First-principles data

- Al8Cu4Rh3Co (Imm2), +0.75% equibiaxial strain in (001): PBEsol density of states within about 0.4 eV of the Fermi level 0.134 states/eV per atom, energy relative to the unstrained cell 1.427 meV/atom, mean in-plane stress, positive in tension 2.710 GPa
- spinel CdIn2S4: revTPSS formation energy -0.62 eV/atom
- NiPt2Ge3 (R3m): r2SCAN volume 16.9 Å³/atom
- NbRu2Co (Pmm2): r2SCAN+rVV10 volume 13.5 Å³/atom
- GaSnH5 (Immm): optB88-vdW calculated band gap 0.00 eV
- GaAlIn2Se6 (R3m): HSE06+D3(BJ) calculated band gap 1.42 eV
- CrTi3B4 (R-3m), same cell size and shape as Ti3CrC4: SCAN+rVV10 density of states within about 0.2 eV of the Fermi level 0.322 states/eV per atom
- MoHfSr2O6 (Fm-3m), same cell size and shape as Ba2HfMoO6: PBEsol+DMFT largest lasting moment of a d shell in the paramagnet 1.670 μB, largest instantaneous moment of a d shell 2.109 μB
- MoV2Se6 (P-1): LDA density of states within about 0.4 eV of the Fermi level 0.513 states/eV per atom
- lonsdaleite elemental silicon, -1.2% equibiaxial strain in (11-20): r2SCAN strain normal to the (11-20) plane 0.574 %
- Hg4SeS3 (Cmmm): vdW-DF-cx (remark: doubtful: it includes the strain energy of another functional's geometry) formation energy -0.27 eV/atom
- NbMoS4 (Pmmn): LDA calculated band gap 0.00 eV
- CoBa2B2O6 (R-3m): r2SCAN lattice constant a 5.366 Å, lattice constant c 16.41 Å, density 5.492 g/cm³, mean distance to the nearest neighbour 1.701 Å, shortest distance from B to its first shell of neighbours 1.387 Å, longest distance from B to its first shell of neighbours 1.387 Å
- C6H4S4 (P-1), at 3 GPa: DSH calculated band gap 3.05 eV
- PtNb (P4/nmm): r2SCAN density of states within about 0.2 eV of the Fermi level 0.581 states/eV per atom, mean Fermi velocity 4.852 10⁵ m/s, shear modulus (Hill average) 71.51 GPa, Young's modulus (Hill average) 194.1 GPa, elastic constant C11 280.1 GPa, elastic constant C12 240.8 GPa
- Sn8S4SeTe3 (C2/m), ε_[001] = -2%, uniaxial: HSE06 calculated band gap 0.00 eV
- AuGe4 (Ccce), +1.2% biaxial strain in the (010) plane: HSE06 density of states within about 0.2 eV of the Fermi level 0.337 states/eV per atom, energy relative to the unstrained cell 2.036 meV/atom, mean in-plane stress, positive in tension 1.153 GPa
- CoAl (Pnma): PBEsol calculated band gap 0.00 eV [expt.: CoAl (Pm-3m): band gap 0 eV (metallic, no gap)]
- Sn3Si5C8 (P3m1): HSE06 (remark: doubtful: it includes the strain energy of another functional's geometry) formation energy 0.73 eV/atom
- LaO2 (Fm-3m): PBEsol+D3(BJ) (remark: doubtful: a missing or small moment may come from starting with too little spin, or none) calculated band gap 0.00 eV
- Sn2Be2P3Sb (C2): vdW-DF2 (remark: without LO-TO splitting) highest zone-center phonon 488 cm-1
- C13H6Cl2N3O2 (P2_1/c), -1.5% equibiaxial strain in (001): r2SCAN+D3(BJ) volume 11.6 Å³/atom [expt.: unstrained C13H6Cl2N3O2 (P21/c): volume 12.42 Å³/atom (293 K, diffraction)]
- PdFeCaGe2 (I-4m2): PET-OMat-S (machine-learned potential) (remark: not the ground state; without LO-TO splitting) highest zone-center phonon 253 cm-1
- Ag2SiS3 (P2_1/c), uniaxial strain ∥ [010]: +3%, transverse dimensions constant: PBEsol hole mass (harmonic mean over directions) 1.828 m_e, energy relative to the unstrained cell 3.808 meV/atom, uniaxial stress, positive in tension 1.987 GPa
- hexagonal triberyllium dinitride, -1.5% equibiaxial strain in (0001): rSCAN volume 6.6 Å³/atom [expt.: unstrained Be3N2 (Ia-3): volume 6.75 Å³/atom (diffraction)]
- W2ZrS8 (P-3m1): HSE06+D3(BJ) calculated band gap 1.27 eV
- Ga2AsSb (Aem2): MACE-MPA-0 (machine-learned potential) volume 26.6 Å³/atom
- Sn5AuNi4 (P4/mmm): r2SCAN (remark: doubtful) density of states within about 0.2 eV of the Fermi level 0.544 states/eV per atom
- PdIr3Ce2Si4 (P-4m2), at 2.5 gigapascals: PBEsol spin polarisation near the Fermi level 7.91 %, largest spin moment on one atom 0.240 μB
- PtSn4-type Sn4Ir, -1.2% equibiaxial strain in (010): TM (remark: doubtful) density of states within about 0.2 eV of the Fermi level 0.347 states/eV per atom
- NbIrGa5 (P4/mmm), at 5 GPa: r2SCAN density of states within about 0.2 eV of the Fermi level 0.432 states/eV per atom
- PbCuPd2 (Pmmn): r2SCAN formation energy -0.17 eV/atom